First-principles data

Compound & Space group & System & Functional & Cell volume per atom [Å³/atom] & lab value \\
\hline
Ba$_{2}$SbO$_{4}$ & #12 & - & DFT-r2SCAN & 17.4 & - \\
Ba$_{4}$SnW$_{2}$O$_{12}$ & #166 & - & DFT-PBEsol & 13.9 & - \\
rhombohedral LaOF & #166 & - & DFT-r2SCAN & 15.9 & volume = 15.96 Å³/atom (diffraction) \\
NaZnSn & #129 & - & DFT-PBE & 24.5 & - \\
LuRu$_{3}$B$_{2}$ & #191 & - & DFT-r2SCAN & 12.8 & volume = 12.88 Å³/atom (diffraction) \\
CaGaGe & #187 & - & DFT-r2SCAN & 22.2 & CaGaGe (P63/mmc): volume = 22.31 Å³/atom (diffraction) \\
Nb$_{2}$B & #63 & - & DFT-r2SCAN & 13.7 & - \\
AuGaSn & #198 & - & r²SCAN+rVV10 & 22.3 & - \\
MgPdSn & #216 & - & DFT-r2SCAN & 20.8 & - \\
Dy$_{2}$Ge$_{2}$O$_{7}$ & #14 & nonmagnetic calculation & DFT-r2SCAN & 12.2 & - \\
LiNiPdGe & #62 & - & DFT-r2SCAN & 12.4 & - \\
K2O & P63/mmc & - & HSE06+D3 & 17.8 & K2O (Fm-3m): volume = 22.22 Å³/atom (diffraction) \\
SbSBr & C2/m & - & HSE06+D3 & 25.5 & SbSBr (Pnma): volume = 26.01 Å³/atom (diffraction) \\
ordered Zr$_{0.5}$Ti$_{0.5}$Te & #187 & - & r²SCAN+rVV10 & 22.5 & - \\
ScCuSiH & #187 & - & DFT-PBEsol & 12.0 & - \\
WTe2O7 & Pmn21 & - & r²SCAN+D4 & 15.7 & - \\